Simulation summary

- GeP (space group P-3m1, No. 164): optB88-vdW elastic stiffness constant C44 33.17 GPa, Poisson's ratio from the Hill-averaged bulk and shear moduli 0.174
- Hf-Ta-Ir compound HfTaIr6 (space group Fm-3m, No. 225): SevenNet-0 (machine-learned potential) V/N 15.3 Å³ per atom
- nickel selenide (NiSe2) (space group R-3m, No. 166), constrained to the NiS2 lattice: rVV10 density of states N(E) averaged over approximately EF ± 0.2 eV 0.613 states/eV per atom, average Fermi velocity 4.365 10⁵ m/s
- BaLuCuNiO5 (space group P4mm, No. 99): DFT-LDA density of states N(E) averaged over approximately EF ± 0.2 eV 0.391 states/eV per atom
- Na2BrI (space group P4/mmm), P2/m order with 67% unlike pairs: HSE06 hybrid DFT calculated E_gap 4.89 eV
- C5H5N3O (space group P-1, No. 2): r2SCAN+D3(BJ) V/N 9.3 Å³ per atom; vs experimental value: volume = 9.55 Å³/atom (10 K, diffraction)
- MgZn3S3Te (space group P3m1, No. 156): PET-MAD-S 1.6+D3(BJ) (machine-learned potential) compression modulus 64 GPa
- SrCaSCl2 (space group P2/m, No. 10): r2SCAN+rVV10 length of lattice vector a 7.259 angstrom, unit-cell edge length b 4.171 angstrom, lattice constant c 9.431 angstrom, mass per unit volume 2.786 g/cm^3, mean distance to the closest neighbouring atom 2.794 angstrom, lattice parameter β (conventional cell) 105.7 deg
- Sc3Cd2In (space group P4/mmm), +2.4% biaxial strain in the (100) plane, other dimensions held: r2SCAN meta-GGA density of states N(E) averaged over approximately EF ± 0.2 eV 0.859 states/eV per atom, strain energy 10.79 meV atom⁻¹, average in-plane normal stress (+ tensile, − compressive) 3.339 GPa
- body-centered cubic Ga (space group Im-3m, No. 229): DFT (PBEsol) V/N 18.0 Å³ per atom; vs experimental value: Ga (Cmcm): volume = 18.63 Å³/atom (220 K, diffraction)
- TiSi (space group Pm-3m): DFT-LDA (remark: doubtful: the cell is unstable against strain in DFT) elastic stiffness constant C11 -77.80 GPa, elastic stiffness constant C12 238.1 GPa, elastic stiffness constant C44 -119.6 GPa
- SrBi4O6Br2 (space group I4/mmm): rVV10 E_f -1.61 eV per atom
- In2AlS4 (space group I-4): DFT (PBEsol) density of states N(E) averaged over approximately EF ± 0.2 eV 0.335 states/eV per atom
- TiNb6Au (space group Amm2): PET-MAD-S 1.6 (machine-learned potential) wavenumber of the lowest-lying optical phonon at the Brillouin zone centre (negative if imaginary) 93.71 1/cm
- Ni-Pd-In compound NiPd4In (space group Cmmm, No. 65): DFT (PBEsol) density of states N(E) averaged over approximately EF ± 0.2 eV 0.942 states/eV per atom, electron spin polarization in an energy window around EF -37.98 %, largest atomic spin magnetic moment 0.437 μB
- Fe7Cr6 (space group R-3m), on the lattice of Fe7Mo6: DFT (PBEsol) (remark: doubtful) magnetization M 0.66 Bohr magnetons per atom
- rubidium lithium cadmium fluoride (Rb2LiCdF6) (space group Fm-3m, No. 225), biaxial ε∥ = -1%, (001) plane: DFT (PBEsol) V/N 14.7 Å³ per atom
- Sb2O2Te (space group I4/mmm, No. 139): r2SCAN meta-GGA density of states N(E) averaged over approximately EF ± 0.2 eV 0.075 states/eV per atom
- barium silver antimonide (Ba3Ag2Sb4) (space group C2/m, No. 12): DFT (PBEsol) compression modulus 39 GPa
- niobium cobalt silicide (NbCo3Si2) (space group P4/mmm, No. 123): DFT-LDA (remark: doubtful: it includes the strain energy of another functional's geometry) E_f -0.56 eV per atom
- Ba-Mg-Bi compound Ba2MgBi2 (space group Cmc2_1, No. 36): PET-OMat-S (machine-learned potential) wavenumber of the lowest-lying optical phonon at the Brillouin zone centre (negative if imaginary) 39.38 1/cm
- LaCmBr3Cl3 (space group P-6): DFT (PBEsol) magnetization M 0.88 Bohr magnetons per atom
- tantalum titanium oxide (TaTi2O6) (space group P-31m, No. 162), ordered P-31m structure with 33% unlike-atom pairs: MACE-MPA-0 (machine-learned potential) V/N 11.2 Å³ per atom
- Zr2TiSe3Te3 (space group P3m1): DFT-LDA density of states N(E) averaged over approximately EF ± 0.2 eV 0.322 states/eV per atom
- Sc-Cu compound Sc3Cu4 (space group I4/mmm, No. 139), biaxial ε∥ = +1.6%, (001) plane: DFT (PBEsol) density of states N(E) averaged over approximately EF ± 0.2 eV 0.715 states/eV per atom, electron spin polarization in an energy window around EF 39.55 %, largest atomic spin magnetic moment 0.218 μB, strain energy 2.996 meV atom⁻¹, average in-plane normal stress (+ tensile, − compressive) 1.791 GPa
- calcium iron nickel silicide (CaFeNiSi2) (space group I-4m2, No. 119): rSCAN (remark: doubtful: the average over energy may be far from the value at the Fermi level itself, and can even change the other way) density of states N(E) averaged over approximately EF ± 0.2 eV 0.400 states/eV per atom
- MgGeO3 (space group P4mm, No. 99): r2SCAN+D3(BJ) effective mass of electrons 0.27 mₑ
- half-Heusler URhSb: r2SCAN meta-GGA density of states N(E) averaged over approximately EF ± 0.2 eV 2.171 states/eV per atom, average Fermi velocity 0.668 10⁵ m/s, electron spin polarization in an energy window around EF 99.08 %, shear modulus (VRH average) 36.44 GPa, modulus of elasticity (Hill average) 99.57 GPa, elastic stiffness constant C11 195.7 GPa
- Rh-Co compound RhCo6 (space group C2/m, No. 12), (001) biaxial strain, ε∥ = +1.5%, ε⊥ = 0: r2SCAN meta-GGA calculated E_gap 0.00 eV
- D022 TaAl3: r2SCAN meta-GGA density of states N(E) averaged over approximately EF ± 0.2 eV 0.150 states/eV per atom, average Fermi velocity 3.379 10⁵ m/s, shear modulus (VRH average) 115.6 GPa, modulus of elasticity (Hill average) 273.5 GPa, elastic stiffness constant C11 270.7 GPa, elastic stiffness constant C12 104.0 GPa
- Ge2H6O2Se (space group Cmcm, No. 63): HSE03 effective mass of electrons 0.87 mₑ
- Nb3Cr3C2N4 (space group P3m1): DFT (PBEsol) density of states N(E) averaged over approximately EF ± 0.4 eV 0.590 states/eV per atom, electron spin polarization in an energy window around EF 27.66 %, largest atomic spin magnetic moment 2.293 μB